Within DFT (r2SCAN), CaIrGe in Pnma, no. 62 is found to have a formation energy of -0.7 eV per atom.
Within DFT (r2SCAN), CsAsO3 in C2221 is found to have a net magnetization of 0.0 μB/atom.
K3Al3S4I4 in C2, no. 5 was studied in DFT (PBE), where its net magnetization equals 0.0 μB/atom.
NaNi5O6 in C2/m was studied in DFT (r2SCAN), where its formation energy equals -1.2 eV per atom.
Within r2SCAN+rVV10, NaCl-type neodymium phosphide is found to have a volume of 26 A^3/atom. As measured, it has a volume of 25.18 Å³/atom (diffraction).
KMn4AsSe3 in Amm2, no. 38 (double counting: following, kelvin: 600) was studied in PBEsol+DMFT at 600 K, paramagnetic, where its DMFT gap in the paramagnetic phase equals 1.9 eV, its largest PM-state long-lived site magnetic moment along one axis calculated with DMFT equals 4.7 μB and its largest equal-time local moment along one axis in DMFT equals 4.69 μB.
Ba2CuO2F2 in I4/mmm, no. 139 was studied in DFT (r2SCAN), where its computed minimum direct band gap equals 1.30 eV.
FeGaN2 in I-42d (double counting: following, kelvin: 600) was studied in PBEsol+DMFT at 600 K, paramagnetic, where its DMFT gap in the paramagnetic phase equals 2.4 eV, its largest PM-state long-lived site magnetic moment along one axis calculated with DMFT equals 4.5 μB and its largest equal-time local moment along one axis in DMFT equals 4.53 μB.
Within r2SCAN+rVV10, Rb2ICl in Fm-3m, no. 225 is found to have a density of 3.83 g/cm3, an energy relative to competing phases of 52 meV/atom and a cohesive energy of 3.05 eV per atom.
Within DFT (PBE), EuRh2Be2 in I4/mmm, no. 139 is found to have a net magnetization of 0.0 μB/atom.
Within r2SCAN+rVV10, InTaS2 in P63/mmc is found to have a formation energy of -1.0 eV per atom.
Within hybrid DFT (HSE06), CsBaPdS7 in Cm is found to have a computed minimum direct band gap of 2.06 eV.
Within HSEsol, CsKAu2Cl6 in Cm is found to have a net magnetization of 0.0 μB/atom.
Within r2SCAN+U+rVV10, ZnMnCl4 in P2/m, no. 10 is found to have a current spin polarization along the optimal direction of 0.0 %, a maximum altermagnetic spin splitting of 0.00 eV and a mean altermagnetic band splitting of 0.000 eV.
Within r2SCAN+rVV10, LaY3P4 in C2/m, no. 12 is found to have a formation energy of -1.9 eV per atom.
PHF2 in Cmc2_1, no. 36 was studied in r2SCAN+rVV10, where its volume equals 14 A^3/atom.